First-principles data

| Compound | Symmetry | Method | Result | experiment |
|---|---|---|---|---|
| geminite (CuHAsO4·H2O) | - | r2SCAN+rVV10 | m*_DOS (electrons) 12 m₀; effective density of states for electrons at T = 300 K 1e+21 per cm³; energy separation to the next conduction band of the same spin 0.07 eV; hole DOS effective mass 12 m₀; effective density of states for holes at T = 300 K 1.1e+21 per cm³; spacing between the uppermost valence band and the next one of like spin 0.02 eV | - |
| Sr3Ta4O12F2 | R-3m | r²SCAN | m*_DOS (electrons) 1.3 m₀; effective density of states for electrons at T = 300 K 3.8e+19 per cm³; energy separation to the next conduction band 0.00 eV; m_h* 3.0 m₀; hole DOS effective mass 8.9 m₀; effective density of states for holes at T = 300 K 6.7e+20 per cm³ | - |
| NaPaNp2O8 | C2 | r²SCAN | m*_DOS (electrons) 33 m₀; effective density of states for electrons at T = 300 K 4.7e+21 per cm³; energy separation to the next conduction band of the same spin 0.18 eV; energy distance to the bottom of the conduction band of opposite spin 0.02 eV; m_h* 12 m₀; hole DOS effective mass 6.2 m₀ | - |
| CsNa2BiBr6 | R3 | r2SCAN+rVV10 | m*_DOS (electrons) 3.5 m₀; effective density of states for electrons at T = 300 K 1.7e+20 per cm³; energy separation to the next conduction band 0.11 eV; m_h* 5.0 m₀; hole DOS effective mass 9.2 m₀; effective density of states for holes at T = 300 K 7e+20 per cm³ | - |
| Cs2RbMo3F12 | R-3m | r2SCAN+U | m*_DOS (electrons) 1.6 m₀; effective density of states for electrons at T = 300 K 5.3e+19 per cm³; energy separation to the next conduction band of the same spin 0.41 eV; energy distance to the bottom of the conduction band of opposite spin 0.10 eV; m_h* 5.2 m₀; hole DOS effective mass 6.7 m₀ | - |
| La2SbN | Pnma | r2SCAN+rVV10 | m*_DOS (electrons) 1.2 m₀; effective density of states for electrons at T = 300 K 3.3e+19 per cm³; energy separation to the next conduction band 0.00 eV; m_h* 0.26 m₀; hole DOS effective mass 0.61 m₀; effective density of states for holes at T = 300 K 1.2e+19 per cm³ | - |
| CaAuP | Pnma | r²SCAN | m*_DOS (electrons) 0.59 m₀; effective density of states for electrons at T = 300 K 1.1e+19 per cm³; energy separation to the next conduction band 0.49 eV; m_h* 0.80 m₀; hole DOS effective mass 2.1 m₀; effective density of states for holes at T = 300 K 7.5e+19 per cm³ | - |
| NpBr3Cl | Pmma | r2SCAN+rVV10 | m*_DOS (electrons) 12 m₀; effective density of states for electrons at T = 300 K 1e+21 per cm³; energy separation to the next conduction band of the same spin 0.00 eV; m_h* 7.9 m₀; hole DOS effective mass 6.3 m₀; effective density of states for holes at T = 300 K 4e+20 per cm³ | - |
| HgU2I6 | P-31m | r2SCAN+rVV10 | m*_DOS (electrons) 5.4 m₀; effective density of states for electrons at T = 300 K 3.2e+20 per cm³; energy separation to the next conduction band of the same spin 0.00 eV; energy distance to the bottom of the conduction band of opposite spin 0.68 eV; m_h* 18 m₀; hole DOS effective mass 9.1 m₀ | - |
| C14H11F6N2OP | P-1 | r2SCAN+rVV10 | m*_DOS (electrons) 2.9 m₀; effective density of states for electrons at T = 300 K 1.3e+20 per cm³; energy separation to the next conduction band 0.09 eV; m_h* 3.8 m₀; hole DOS effective mass 5.0 m₀; effective density of states for holes at T = 300 K 2.8e+20 per cm³ | - |
| Sr2MnPdO6 | R-3 | r2SCAN+U | m*_DOS (electrons) 2.8 m₀; effective density of states for electrons at T = 300 K 1.2e+20 per cm³; energy separation to the next conduction band of the same spin 0.00 eV; energy distance to the bottom of the conduction band of opposite spin 0.57 eV; m_h* 2.7 m₀; hole DOS effective mass 5.7 m₀ | - |
| BaDy2NiO5 | Immm | r2SCAN+U | m*_DOS (electrons) 0.77 m₀; effective density of states for electrons at T = 300 K 1.7e+19 per cm³; energy separation to the next conduction band of the same spin 0.73 eV; m_h* 1.6 m₀; hole DOS effective mass 2.5 m₀; effective density of states for holes at T = 300 K 1e+20 per cm³ | - |
| InAlS3 | P6_1 | r²SCAN | m*_DOS (electrons) 1.2 m₀; effective density of states for electrons at T = 300 K 3.4e+19 per cm³; energy separation to the next conduction band 0.14 eV; m_h* 3.7 m₀; hole DOS effective mass 9.9 m₀; effective density of states for holes at T = 300 K 7.9e+20 per cm³ | - |
| Tl2Ag2UTe4 | C2/m | r2SCAN+rVV10 | m*_DOS (electrons) 4.6 m₀; effective density of states for electrons at T = 300 K 2.5e+20 per cm³; energy separation to the next conduction band of the same spin 0.19 eV; m_h* 1.5 m₀; hole DOS effective mass 2.3 m₀; effective density of states for holes at T = 300 K 8.7e+19 per cm³ | - |
| Bi2MgS4 | R-3m | r2SCAN+rVV10 | m*_DOS (electrons) 0.59 m₀; effective density of states for electrons at T = 300 K 1.1e+19 per cm³; energy separation to the next conduction band 0.39 eV; m_h* 0.91 m₀; hole DOS effective mass 1.0 m₀; effective density of states for holes at T = 300 K 2.5e+19 per cm³ | - |
| RbNa2GeF8 | P2/m | r²SCAN | m*_DOS (electrons) 17 m₀; effective density of states for electrons at T = 300 K 1.8e+21 per cm³; energy separation to the next conduction band of the same spin 4.61 eV; m_h* 29 m₀; hole DOS effective mass 24 m₀; effective density of states for holes at T = 300 K 3e+21 per cm³ | - |
| alpha-NbO2 | I41/a | r²SCAN | m*_DOS (electrons) 5.1 m₀; effective density of states for electrons at T = 300 K 2.8e+20 per cm³; energy separation to the next conduction band 0.00 eV; m_h* 6.5 m₀; hole DOS effective mass 7.8 m₀; effective density of states for holes at T = 300 K 5.5e+20 per cm³ | - |
| LaAl2B28 | P1 | r²SCAN | m*_DOS (electrons) 1.4 m₀; effective density of states for electrons at T = 300 K 4.1e+19 per cm³; energy separation to the next conduction band 0.59 eV; m_h* 1.8 m₀; hole DOS effective mass 2.3 m₀; effective density of states for holes at T = 300 K 9e+19 per cm³ | - |
| SnGeO3 | C2/c | r²SCAN | m*_DOS (electrons) 0.40 m₀; effective density of states for electrons at T = 300 K 6.4e+18 per cm³; energy separation to the next conduction band 1.17 eV; m_h* 1.1 m₀; hole DOS effective mass 1.0 m₀; effective density of states for holes at T = 300 K 2.6e+19 per cm³ | - |
| Tl2PdF4 | I4/mmm | r²SCAN | m*_DOS (electrons) 3.6 m₀; effective density of states for electrons at T = 300 K 1.7e+20 per cm³; energy separation to the next conduction band of the same spin 0.31 eV; m_h* 3.1 m₀; hole DOS effective mass 6.6 m₀; effective density of states for holes at T = 300 K 4.3e+20 per cm³ | - |
| Rb4Zr6CCl18 | C2/m | r2SCAN+rVV10 | m*_DOS (electrons) 9.2 m₀; effective density of states for electrons at T = 300 K 7e+20 per cm³; energy separation to the next conduction band 0.86 eV; m_h* 17 m₀; hole DOS effective mass 11 m₀; effective density of states for holes at T = 300 K 9.7e+20 per cm³ | - |
| AgMgAlF6 | P-31c | r²SCAN | m*_DOS (electrons) 0.60 m₀; effective density of states for electrons at T = 300 K 1.2e+19 per cm³; energy separation to the next conduction band 1.09 eV; m_h* 6.1 m₀; hole DOS effective mass 25 m₀; effective density of states for holes at T = 300 K 3.1e+21 per cm³ | - |
| Na3TlIn2Br6 | C2/m | r2SCAN+rVV10 | m*_DOS (electrons) 1.2 m₀; effective density of states for electrons at T = 300 K 3.4e+19 per cm³; energy separation to the next conduction band 0.11 eV; m_h* 0.92 m₀; hole DOS effective mass 1.4 m₀; effective density of states for holes at T = 300 K 4.2e+19 per cm³ | - |
| C2H7N | P2_1/c | r2SCAN+rVV10 | m*_DOS (electrons) 3.7 m₀; effective density of states for electrons at T = 300 K 1.8e+20 per cm³; energy separation to the next conduction band 0.36 eV; m_h* 9.7 m₀; hole DOS effective mass 13 m₀; effective density of states for holes at T = 300 K 1.1e+21 per cm³ | - |
| Rb2Cd2Po2S | C2/m | r2SCAN+rVV10 | m*_DOS (electrons) 0.16 m₀; effective density of states for electrons at T = 300 K 1.7e+18 per cm³; energy separation to the next conduction band 1.11 eV; m_h* 0.66 m₀; hole DOS effective mass 1.8 m₀; effective density of states for holes at T = 300 K 6.1e+19 per cm³ | - |
| CuScSnSeS2 | Cmcm | r²SCAN | m*_DOS (electrons) 1.4 m₀; effective density of states for electrons at T = 300 K 4.1e+19 per cm³; energy separation to the next conduction band 0.35 eV; m_h* 1.0 m₀; hole DOS effective mass 1.8 m₀; effective density of states for holes at T = 300 K 6e+19 per cm³ | - |
| C8H5NO | P2_1/c | r2SCAN+rVV10 | m*_DOS (electrons) 8.2 m₀; effective density of states for electrons at T = 300 K 5.9e+20 per cm³; energy separation to the next conduction band 0.00 eV; m_h* 8.3 m₀; hole DOS effective mass 7.4 m₀; effective density of states for holes at T = 300 K 5e+20 per cm³ | - |
| cubic Mn3B7O13Br boracite | - | r2SCAN+U | m*_DOS (electrons) 1.3 m₀; effective density of states for electrons at T = 300 K 3.6e+19 per cm³; energy separation to the next conduction band of the same spin 0.20 eV; m_h* 29 m₀; hole DOS effective mass 18 m₀; effective density of states for holes at T = 300 K 1.9e+21 per cm³ | - |
| C14H16NiO2P2Se4 | P-1 | r2SCAN+rVV10 | m*_DOS (electrons) 7.1 m₀; effective density of states for electrons at T = 300 K 4.8e+20 per cm³; energy separation to the next conduction band 0.69 eV; m_h* 26 m₀; hole DOS effective mass 12 m₀; effective density of states for holes at T = 300 K 1.1e+21 per cm³ | - |
| NaFeO2 | P41212 | r2SCAN+U | m*_DOS (electrons) 7.7 m₀; effective density of states for electrons at T = 300 K 5.4e+20 per cm³; energy separation to the next conduction band of the same spin 0.00 eV; m_h* 3.8 m₀; hole DOS effective mass 9.1 m₀; effective density of states for holes at T = 300 K 6.9e+20 per cm³ | - |
| 2H-MoSe2 | - | r2SCAN+rVV10 | m*_DOS (electrons) 2.3 m₀; effective density of states for electrons at T = 300 K 9e+19 per cm³; energy separation to the next conduction band 0.00 eV; m_h* 0.97 m₀; hole DOS effective mass 0.95 m₀; effective density of states for holes at T = 300 K 2.3e+19 per cm³ | MoSe2 (P63/mmc): hole mass 0.6 m_e (monolayer, 80 K, micro-ARPES) |
| Cs3Pb2I2Br5 | I4/mmm | r2SCAN+rVV10 | m*_DOS (electrons) 0.77 m₀; effective density of states for electrons at T = 300 K 1.7e+19 per cm³; energy separation to the next conduction band 0.00 eV; m_h* 0.37 m₀; hole DOS effective mass 0.75 m₀; effective density of states for holes at T = 300 K 1.6e+19 per cm³ | - |